ScAlN2 (P3m1); LDA (VWN); theoretical energy gap: 2.97 eV
Ta₃WMo₂ (P4/mmm); vdW-DF3-opt1; mean atomic volume: 16.4 Å3/atom
Cs₂H₂FBr₃ (Fmm2); DFT (PBEsol) (remark: without LO-TO splitting); top zone-centre optical mode: 2837 cm-1
Lu₄SnC₂Bi (P6̄m2); HSEsol; minimum optical phonon frequency ω_min at the Γ point (imaginary modes negative): 39.60 cm-1
ZrTiBSe (P6̄m2); DFT (PBEsol); mean atomic volume: 15.4 Å3/atom
TiSe2 (Pbcn), -2.4% biaxial strain in the (001) plane; TPSS (remark: doubtful); average DOS within approximately ±0.4 eV of the Fermi level: 0.398 states/eV per atom
InGa₃AlN₅ (R3m); DFT (PBEsol) (remark: without LO-TO splitting); top zone-centre optical mode: 764 cm-1
silicon disulfide (Cc); DFT (PBEsol); mean atomic volume: 22.9 Å3/atom [lab value: SiS2 (I-42d): volume = 21.34 Å³/atom (diffraction)]
La2O3 (R-3); DFT (r2SCAN); mean atomic volume: 18.8 Å3/atom [lab value: La2O3 (Ia-3): volume = 18.62 Å³/atom (diffraction)]
TiMnRhSi (F-43m); MACE-MPA-0 (machine-learned potential); E_f: -0.72 eV/atom
TaSe2 (R-3m), +2% biaxial strain in the (0001) plane; HSE06+D3(BJ); theoretical energy gap: 0.00 eV [lab value: unstrained TaSe2 (2H, P63/mmc): band gap = 0 eV (a metal, no gap)]
SrCuSbF (P4/nmm); PET-MAD-S 1.6 (machine-learned potential); mean atomic volume: 20.6 Å3/atom
Zr₃N₂ (R3̄m); HSEsol; mean atomic volume: 14.1 Å3/atom
CuInAu₂Sn₂ (R3m), lattice parameters set to AgInAu₂Sn₂ values; mBEEF; average DOS within approximately ±0.2 eV of the Fermi level: 0.329 states/eV per atom
NbGe2 (Fddd); hybrid DFT (HSE06); E_f: -0.37 eV/atom [lab value: NbGe2 (P6222): formation enthalpy = -20.8 kcal/mol (298 K)]
Sc₂MoC₂ (C2/c); hybrid DFT (HSE06); theoretical energy gap: 0.00 eV
BaSrAuP (F-43m); DFT (PBEsol) (remark: without LO-TO splitting); top zone-centre optical mode: 152 cm-1
LuPd (Cmcm), lattice parameters set to YPd values; r²SCAN+SOC; average DOS within approximately ±0.2 eV of the Fermi level: 0.610 states/eV per atom; average v_F: 5.413 10⁵ m/s
Rb₂LaBiTe₂S₂ (P2/m); DFT (LDA) (remark: doubtful: it includes the strain energy of another functional's geometry); mixing enthalpy with respect to P2/m Rb₂LaBiTe₄ and P2/m Rb₂LaBiS₄: 40.84 meV/atom
RbK₃N₄F₂ (Cm); DFT (PBEsol); average DOS within approximately ±0.4 eV of the Fermi level: 0.385 states/eV per atom; max. Γ phonon freq. (computed cell): 1903 cm-1; mixing enthalpy with respect to C2/m K₂N₂F and C2/m Rb₂N₂F: 3.055 meV/atom
lanthanum sulfide chloride (Pnma); DFT (PBEsol); average high-frequency dielectric constant: 6.549; long-wavelength refractive index n_∞ averaged over polarisation directions: 2.559
K₃InBr₄ (I4/mmm), +2.4% biaxial strain parallel to (001); r²SCAN+SOC; mean atomic volume: 37.7 Å3/atom
Nb₃Ge₂Sn (P3m1); DFT (PBEsol); minimum optical phonon frequency ω_min at the Γ point (imaginary modes negative): 23.41 cm-1
ordered ZnS₀.₈Te₀.₂ (I4̄); DFT (r2SCAN) (remark: without LO-TO splitting); top zone-centre optical mode: 324 cm-1